compound	space group	system	functional	result	experiment
AgSbTe	Pnma	-	r2SCAN+rVV10	V/N 32.6 Å³/atom	-
ScFe3B2	P6/mmm	-	r2SCAN meta-GGA	V/N 10.7 Å³/atom	-
Sr6Rh5O15	R32	double counting: fixed, bands: r2scan, kelvin: 600	r2SCAN+DMFT at 600 K with a fixed double counting	magnetic-ion character at the poorer band edge in DMFT, set to 0 if gapless or if a wide band determines the gap 15 %	-
cubic CoZrF6	-	-	r2SCAN meta-GGA	V/N 16.4 Å³/atom	volume 15.93 Å³/atom (diffraction)